Computed values

crystal & symmetry & case & theory & remark & result & experiment \\
\hline
ScInAl2N4 & Pmm2 & neutral Al vacancy (site 1 of 2), 32-atom cell & GGA-PBEsol & - & calculated max. energy gap near E_F 1.420 eV; calculated E_LUMO − E_HOMO 0.000 eV & - \\
K2AuAsS4 & P21/m & neutral Au-on-As antisite, 32-atom cell & HSEsol & - & calculated max. energy gap near E_F 0.540 eV; calculated E_LUMO − E_HOMO 0.504 eV & - \\
delafossite copper gallium oxide & R-3m & Rh(Cu) defect, 14.3% Rh & LDA+U & - & calculated max. energy gap near E_F 0.505 eV; calculated E_LUMO − E_HOMO 0.000 eV & undoped CuGaO2 (R-3m): band gap 2.55 eV (powder, optical absorption) \\
AlZn5SeTe5 & P1 & far pair & HSE06 & - & calculated max. energy gap near E_F 1.688 eV; calculated E_LUMO − E_HOMO 0.000 eV & - \\
Cu2GaAlO4 & Pmma & F(i) (q = 0) defect, 32-atom cell & mBJ & - & calculated max. energy gap near E_F 0.711 eV; calculated E_LUMO − E_HOMO 0.086 eV & undoped CuAl0.5Ga0.5O2 (alloy, R-3m): band gap 2.84 eV (optical absorption) \\
platinum pernitride (PtN2) & Pa-3 & Be(Pt) defect, 1 in 8 & GGA-PBEsol & - & calculated max. energy gap near E_F 1.110 eV; calculated E_LUMO − E_HOMO 0.000 eV & - \\
SrAl2Ge2O8 & P-3 & S(O) defect (2-fold site), 1 in 24 & GGA-PBEsol & - & calculated max. energy gap near E_F 2.559 eV; calculated E_LUMO − E_HOMO 2.559 eV & - \\
platinum(II) sulfide (PtS) & P42/mmc & Y(Pt) defect, 1 in 16 & HSE06 & - & calculated max. energy gap near E_F 1.477 eV; calculated E_LUMO − E_HOMO 0.000 eV & undoped PtS (P42/mmc): optical gap 0.8 eV (300 K, direct) \\
Ag3PSe4 & Pmn21 & Si(Se) defect (site 1 of 3), 6.25% Si & SCAN & - & calculated max. energy gap near E_F 0.481 eV; calculated E_LUMO − E_HOMO 0.481 eV & - \\
Rb2TeN2 & C2/c & C(N) defect, 1 in 12 & DSH & doubtful: a hybrid seldom loses a moment, so this one has probably kept a false state from its start & calculated max. energy gap near E_F 3.307 eV; calculated E_LUMO − E_HOMO 0.000 eV; net μ_spin per cell 0.000 μB; largest single-site spin moment (m_max) 0.178 μB & - \\
Sc4InAlN6 & P3m1 & - & HSE06 & - & calculated max. energy gap near E_F 1.666 eV; calculated E_LUMO − E_HOMO 1.666 eV & - \\
Li2BaGeO4 & I-42m & - & rVV10 & - & calculated max. energy gap near E_F 3.796 eV; calculated E_LUMO − E_HOMO 3.796 eV & - \\
InSb2O4Br & P4/mmm & V(Br) (q = 0) defect, 32-atom cell & HSE06 & - & calculated max. energy gap near E_F 1.466 eV; calculated E_LUMO − E_HOMO 0.000 eV & - \\
In2Al4P5Sb & P3m1 & In(i) (q = 0) defect, 36-atom cell & DSH & - & calculated max. energy gap near E_F 1.015 eV; calculated E_LUMO − E_HOMO 0.000 eV & - \\
stannite Cu2CdSiTe4 & - & Ge(Te) defect, 5% Ge & HSE06 & doubtful & calculated max. energy gap near E_F 0.753 eV; calculated E_LUMO − E_HOMO 0.753 eV & - \\
NaSrRhF6 & P312 & O(i) (q = 0) defect, 27-atom cell & r²SCAN & doubtful & calculated max. energy gap near E_F 0.749 eV & - \\
1T-TiS2 & P-3m1 & Ni substituting for Ti, 1 in 9 & HSE06 & - & calculated max. energy gap near E_F 0.572 eV; calculated E_LUMO − E_HOMO 0.572 eV & TiS2 (P-3m1): band gap 0.3 eV (give or take 0.1, an indirect gap, at an unstated temperature, by angle-resolved photoemission, on a nearly stoichiometric sample) \\
AsNbO4 & P-1 & - & HSE06+D3(BJ) & - & calculated max. energy gap near E_F 3.812 eV; calculated E_LUMO − E_HOMO 3.812 eV & - \\
In4Ga4SSe7 & P1 & V(Ga) (q = 0) defect (site 4 of 4), 32-atom cell & HSE06+D3(BJ) & - & calculated max. energy gap near E_F 0.851 eV; calculated E_LUMO − E_HOMO 0.000 eV & - \\
rutile tin dioxide & - & Mn(Sn) defect, 1 in 8 & HSE06 & - & calculated max. energy gap near E_F 2.464 eV; calculated E_LUMO − E_HOMO 2.464 eV; net μ_spin per cell 3 μB; largest single-site spin moment (m_max) 3.021 μB & SnO2 (P42/mnm): band gap 3.5 eV (n-type electrode) \\
magnesium orthovanadate (Mg3V2O8) & Cmce & As(Mg) defect (site 1 of 2), 1 in 6 & HSE06 & - & calculated max. energy gap near E_F 1.843 eV; calculated E_LUMO − E_HOMO 0.954 eV; net μ_spin per cell 1 μB; largest single-site spin moment (m_max) 0.887 μB & undoped Mg3V2O8 (Cmce): optical gap 3.85 eV (fundamental absorption boundary, optical absorption) \\
Rb2TaSCl5 & I4mm & Sb substituting for S, 1 in 4 & r2SCAN+D3(BJ)-ATM & doubtful: the run may have ended in a false, metastable or unconverged electronic or spin state & calculated max. energy gap near E_F 1.198 eV; calculated E_LUMO − E_HOMO 0.000 eV & - \\
NaSeAsS & Cc & neutral S-on-Se antisite, 32-atom cell & HSE12 & - & calculated max. energy gap near E_F 2.037 eV; calculated E_LUMO − E_HOMO 2.037 eV & - \\
CuHgF5 & P-1 & - & MN15 & doubtful & calculated max. energy gap near E_F 3.618 eV & - \\